Computed values

Q: What does PBE give for a (11-20) slab of ZnSiN2 (space group P3m1) (film thickness 7.7 Å)?
A: The E_vac − E_VBM is 5.2 eV.

Task: estimate the LDA (VWN) result for MoWO6 (space group Amm2) (remark: doubtful: it includes the strain energy of another functional's geometry).
Answer: WO3–MoO3 mixing energy (Cmcm endmembers as reference) 0.947 meV/atom

In experiments on FeNi (P4/mmm), the volume is 11.49 Å³/atom (diffraction).
Q: What does MEAM (force field) give for tetrataenite (FeNi)?
A: The volume per atom is 12 A^3/atom.

In the lab, Al2O3 (phase not stated) shows a mean surface energy of 0.905 J/m² (polycrystal).
Q: What does PBE give for a (110) slab of theta-Al2O3 (space group C2/m) (film thickness 5.7 Å)?
A: The γ_surf is 1.4 J m-2.

Task: estimate the PBEsol result for a neutral Ti monovacancy (next to 2 C and 4 N) in Ti2CN (space group Pmmn) (relative to the pure elements, supercell of 32 atoms).
Answer: defect formation energy 5.9 eV

Task: estimate the LDA result for a nanosheet of AuTlI4 (space group P21/c) (number of layers: 2).
Answer: conduction band minimum below the vacuum level 5.8 eV

Task: estimate the PBEsol result for Hf2TiN3 (space group Immm).
Answer: volume per atom 11 A^3/atom

Task: estimate the PBE result for the (11-20) surface of NaCu4Sb2 (space group R-3m) (10.7 Å film).
Answer: WF 4.2 eV

Experiment gives bulk AlN (wurtzite, P63mc) a band gap of 5.9 eV (300 K).
Q: What does PBE give for the (11-20) surface of wurtzite AlN (space group P63mc) (7.8 Å film)?
A: The calculated band-gap energy is 2.7 eV.

Q: What does HSE06@PBE give for a (10-10) slab of LaYO3 (space group R32) (film thickness 5.2 Å)?
A: The conduction band minimum below the vacuum level is 1.5 eV.

Task: estimate the r²SCAN result for a (100) slab of LiSbTe2 (space group P-421m) (film thickness 11.0 Å) (remark: doubtful: the cell's symmetry or starting geometry may have kept it from a lower structure).
Answer: conduction band minimum below the vacuum level 4.7 eV

Task: estimate the PBE result for a (111)-oriented slab of CdF2 (thickness of about 10 Å, with substitution of the outermost F by Cl).
Answer: conduction band minimum below the vacuum level 5.3 eV

Task: estimate the LDA result for a neutral O monovacancy (site 4 of 4) in BaPbZr2O6 (space group Amm2) (relative to the pure elements, supercell of 30 atoms) (remark: doubtful: it includes the strain energy of another functional's geometry).
Answer: defect formation energy 5.4 eV

Q: What does PBEsol give for CaAl2Si2 (space group P-3m1)?
A: The average DOS within approximately ±0.4 eV of the Fermi level is 0.157 states/eV per atom.

When PtFe3 (Pm-3m) is measured, the ordered moment is 2.7 μB (ordered fcc, for Fe).
Task: estimate the PBEsol result for L12 PtFe3 (space group Pm-3m).
Answer: average DOS within approximately ±0.2 eV of the Fermi level 1.094 states/eV per atom, mean Fermi speed 3.142 10⁵ m/s, spin polarization near E_F -66.18 % and largest local spin magnetic moment μ_spin 2.744 μB

Task: estimate the PBE result for GeSi2O6 (space group C222) (remark: doubtful).
Answer: orientationally averaged effective hole mass (harmonic average) 3.123 mₑ

When Al (Fm-3m) is measured, a = 4.05 Å (fcc, 298 K, X-ray diffraction).
Q: What does PBEsol give for Al (space group Fm-3m)?
A: The a-axis length is 4.015 Å.

Q: What does r²SCAN give for a (11-20) slab of AgCuI2 (space group P3m1) (film thickness 10.8 Å)?
A: The E_vac − E_VBM is 5.2 eV.

Q: What does PBE give for a (100) slab of LaFe2Si2 (space group I4/mmm) (film thickness 4.1 Å) (remark: doubtful)?
A: The γ_surf is 1.8 J m-2.

Q: What does PBE give for YSc3Al2N6 (space group Pm)?
A: The ΔE_f is -1.5 eV atom⁻¹.

Q: What does revPBE+U give for ordered SnZr0.5Ti0.5O3 (space group R3m)?
A: The Debye temperature from elastic constants is 305.7 K.

Q: What does PET-OMat-S (machine-learned potential) give for a neutral Zr monovacancy in HfZrCN (space group P3m1) (relative to the pure elements, supercell of 36 atoms)?
A: The defect formation energy is 6.1 eV.

Task: estimate the WC result for a (10-10) film of Re3Co (about 9 Å thick, with Mo for the outermost Re).
Answer: average DOS within approximately ±0.2 eV of the Fermi level 1.162 states/eV per atom

When In0.5Ga0.5N (alloy, wurtzite, P63mc) is measured, the band gap is 1.75 eV (film, 295 K, optical absorption).
Task: estimate the HSE06@PBE result for a neutral In-on-Ga antisite in InGaN2 (space group P3m1) (36-atom cell).
Answer: calculated widest gap in the density of states around E_F 1.369 eV and calculated occupied-unoccupied gap 1.369 eV